DFT results

La$_2$S$_2$Te in Immm, no. 71 | optB88-vdW | cell volume per atom: 36 Å³/atom
ordered Hf$_{0.25}$Ti$_{0.75}$O$_2$ in P2/m, no. 10 | PET-OMat-S (machine-learned potential) | cell volume per atom: 11 Å³/atom
Mg$_2$Y$_6$Ga$_3$Si in I4mm, no. 107 | SevenNet-l3i5 (machine-learned potential) | cell volume per atom: 24 Å³/atom
chalcopyrite ZnSnN2 in I-42d, +2% uniaxial strain along [001] | PET-MAD-S 1.6 (machine-learned potential) | cell volume per atom: 14 Å³/atom
Pt$_4$GaSn in P4/mmm, no. 123 | WC | cell volume per atom: 18 Å³/atom
ordered Hf$_{1.5}$Zr$_{0.5}$Sn in P$\bar{4}$m2, no. 115 | PET-OMat-S (machine-learned potential) | cell volume per atom: 23 Å³/atom
In4NP3 in Cm | r²SCAN | cell volume per atom: 23 Å³/atom
In4AlAs5 in I-4m2 | PET-OMAD-S (machine-learned potential) | cell volume per atom: 27 Å³/atom
L12 Pt$_3$Ti | EAM (force field) | cell volume per atom: 15 Å³/atom [expt.: volume = 14.80 Å³/atom (diffraction)]
B3N2P in C222 | GFN1-xTB (tight binding) | cell volume per atom: 8 Å³/atom
HfNbMo3 in R3m | MACE-MPA-0 (machine-learned potential) | cell volume per atom: 17 Å³/atom
Ga$_5$N$_3$P$_2$ in R3m, no. 160 | HISS | cell volume per atom: 14 Å³/atom